Calculated properties

With G0W0 with spin-orbit coupling, we obtain for Cd2Al4S7 (space group Fmm2) a calculated electronic band gap of 3.2 eV. With r²SCAN, we obtain for NdN (space group F-43m) (remark: 4f levels left out) a calculated electronic band gap of 2.0 eV. With r2SCAN0, we obtain for HfAl$_2$O$_5$ (space group #63) a calculated electronic band gap of 8.1 eV. With r²SCAN, we obtain for nickel ditelluride (NiTe$_2$) (space group #205) a calculated electronic band gap of 0.0 eV. When NiTe2 (P-3m1) is measured, the band gap is 0 eV (a metal, no gap). Calculations on Pd$_7$BaClF$_{15}$ (space group #6) with r2SCAN0 yield a calculated electronic band gap of 4.4 eV. Calculations on Pb$_8$LiK$_7$O$_{12}$ (space group #1) with DD-r2SCANH with spin-orbit coupling yield a calculated electronic band gap of 2.6 eV. Calculations on HfAgCsSe$_2$S (space group #11) with DD-RSH-CAM with spin-orbit coupling yield a calculated electronic band gap of 1.7 eV. With r²SCAN, we obtain for Zr13Pd11Cu2Pb13 (space group R3) a calculated electronic band gap of 0.0 eV. With HSE, we obtain for Cu2BeSiTeS3 (space group Pc) a calculated electronic band gap of 2.8 eV. With HSE, we obtain for TcIn$_{22}$Sc$_8$CdS$_{48}$ (space group #146) a calculated electronic band gap of 2.0 eV. Calculations on Cd$_5$S$_5$HCl (space group #31) with HSE06+D3 yield a calculated electronic band gap of 2.4 eV. With G0W0 with spin-orbit coupling, we obtain for Cd$_{13}$Mg$_4$Sr$_7$As$_{16}$ (space group #156) a calculated electronic band gap of 1.1 eV.